DFT results

Task: estimate the HSE06@PBE result for GeSi2N4 (No. 9) (biaxially strained by -2% in the (001) plane).
Answer: calculated energy gap 4.91 eV

Q: What does PBE+D4 give for CdHgZn3Te5 (Cm) (+2% uniaxial strain along [001])?
A: The calculated energy gap is 0.47 eV.

Q: What does HSE06@PBE give for Ag3AsS3 (R3c) (-3.6% biaxial strain in the (0001) plane, other dimensions held)?
A: The calculated energy gap is 1.52 eV.
Measurements on unstrained Ag3AsS3 (R3c) find an optical gap of 2.01 eV (with the transitions taken as indirect, at an unstated temperature, from a Tauc plot).

Q: What does rSCAN give for Sr2HfSnO6 (P4/mbm)?
A: The calculated energy gap is 3.64 eV.

Q: What does HSE06@PBE give for double perovskite Ba2CaMoO6 (biaxially strained by +3% in the (001) plane)?
A: The calculated energy gap is 3.73 eV.

Task: estimate the DFT (PBE) result for ordered Al0.75Sc0.25N (No. 215).
Answer: calculated energy gap 3.25 eV

Q: What does DFT (PBEsol) give for ordered ZnSn0.5Ge0.5O3 (No. 146) (biaxially strained by +1.5% in the (0001) plane)?
A: The calculated energy gap is 1.64 eV.

Task: estimate the HSE06 hybrid DFT result for wurtzite BN.
Answer: calculated energy gap 6.64 eV
Experiment gives BN (h-BN, P63/mmc) a band gap of 5.97 eV (approximate).

Task: estimate the DFT (PBEsol) result for LuNbO4 (No. 4) (remark: doubtful).
Answer: calculated energy gap 2.68 eV

Q: What does r2SCAN meta-GGA give for AgCuO2 (No. 12) (biaxially strained by -3% in the (001) plane)?
A: The calculated energy gap is 0.00 eV.

Task: estimate the DFT-LDA result for NiSi3P4 (No. 121) (+3% [110] uniaxial strain) (remark: doubtful: the gap is so narrow that the bands may be crossed or inverted).
Answer: calculated energy gap 0.06 eV

Task: estimate the HSE06+D3(BJ) result for a sheet of CuTe2Cl (biaxial in-plane strain ε = +3.6%).
Answer: calculated energy gap 2.00 eV

Q: What does DFT (PBEsol) give for Ag2PbGeSe4 (No. 40) (lattice fixed to that of Ag2PbGeS4)?
A: The calculated energy gap is 0.27 eV.

Q: What does HSE06@PBE give for ordered BiSeI0.5Cl0.5 (No. 31) (lattice fixed to that of Bi2S2ICl)?
A: The calculated energy gap is 2.10 eV.

Q: What does AM05 give for HfMn3Fe3SiGe5 (No. 3) ((100) biaxial strain, ε_∥ = +1.6%, ε_⊥ = 0)?
A: The calculated energy gap is 0.00 eV.

Q: What does DFT (PBE) give for AgCdC12 (P6/mmm)?
A: The calculated energy gap is 0.00 eV.